At the HISS level, Ga2CS [P-4m2] (on the lattice of Al2CS) shows a calculated energy band gap of 1.41 eV.
At the WC level, Bi2O3 [P-421c] (+1% biaxial strain in the (001) plane) shows a calculated energy band gap of 1.53 eV. As measured, Bi2O3 (P-421c) has an optical gap of 2.27 eV (from a Tauc plot for an indirect gap, at an unstated temperature, by diffuse reflectance, on a powder).